According to LDA, cubic SrTiO3 [Pm-3m] (+0.5% uniaxial strain along [111]) has a V/N of 11.5 Å^3/atom. As measured, unstrained SrTiO3 (Pm-3m) has a volume of 11.91 Å³/atom (diffraction).
At the SevenNet-l3i5+D3(BJ) (machine-learned potential) level, ordered W0.5Mo0.5Se2 [P-6m2, no. 187] (+2% (0001) biaxial strain) shows a V/N of 20.6 Å^3/atom.
According to PET-MAD-S 1.6 (machine-learned potential), SiIn [Fm-3m] has a V/N of 22.0 Å^3/atom.
At the PBE+D4 level, α-quartz SiO2 [P3221] shows a V/N of 12.6 Å^3/atom. Experiment gives it a volume of 12.58 Å³/atom (diffraction).
According to revPBE, AlCoCu [I4mm, no. 107] has a V/N of 12.3 Å^3/atom.
According to r2SCAN, Hg6SeTe5 [P2/m, no. 10] has a V/N of 29.3 Å^3/atom.
According to SevenNet-0 (machine-learned potential), La3NbO14TaY3 [P1, no. 1] (+1.6% (001) biaxial strain) has a V/N of 14.7 Å^3/atom.
At the PBE+D3(BJ) level, BrCd2Sb [P3m1, no. 156] (at 8 GPa) shows a V/N of 24.8 Å^3/atom.
At the LDA level, CuSn4 [Ccce, no. 68] (+2% (001) biaxial strain) shows a V/N of 23.4 Å^3/atom.
According to r2SCAN, Cu5W [P6322, no. 182] (at 9 GPa) has a V/N of 11.8 Å^3/atom.
According to PBEsol, BiO4Sb [P-1, no. 2] (at 5 GPa) has a V/N of 12.9 Å^3/atom. In experiments on BiO4Sb (C2/c) at ambient pressure, the volume is 12.86 Å³/atom (293 K, diffraction).
At the PBE level, Mo3Ni2Pt2W [Pmm2, no. 25] shows a V/N of 14.5 Å^3/atom.
According to r2SCAN, BaHfO6SrTi [Pmmm, no. 47] (+2% (100) biaxial strain) has a V/N of 13.7 Å^3/atom.
At the PBE level, GeSiSn [Cm, no. 8] shows a V/N of 26.3 Å^3/atom.
At the MACE-MPA-0 (machine-learned potential) level, Sr2RuTaO6 [P4/mmm] shows a V/N of 13.3 Å^3/atom.
According to PBE, Co4CrLa [Immm, no. 71] has a V/N of 14.8 Å^3/atom.
According to PBEsol, O6Pb2SnZr [Amm2, no. 38] (-1% (100) biaxial strain) has a V/N of 13.9 Å^3/atom.
According to PBE, C8Si7Ti [P3m1, no. 156] has a V/N of 10.9 Å^3/atom.
According to PBE, Ba2Bi2O5 [P21/c] has a V/N of 20.0 Å^3/atom.
At the PBEsol+D3 level, BiSbSe2Te [R3m] shows a V/N of 27.8 Å^3/atom.
According to GFN1-xTB (tight binding), GeSi4Sn [Imm2, no. 44] (-1.5% (001) biaxial strain) has a V/N of 23.5 Å^3/atom.
According to PBE, D022 NbPd3 [I4/mmm, no. 139] has a V/N of 15.6 Å^3/atom. Experimentally, it has a volume of 14.90 Å³/atom (diffraction).
According to PBEsol, Li3O8PdRu3 [R-3m, no. 166] has a V/N of 10.0 Å^3/atom.
At the PBE+D3(BJ) level, CuGaSeTe [P-6m2, no. 187] shows a V/N of 24.5 Å^3/atom.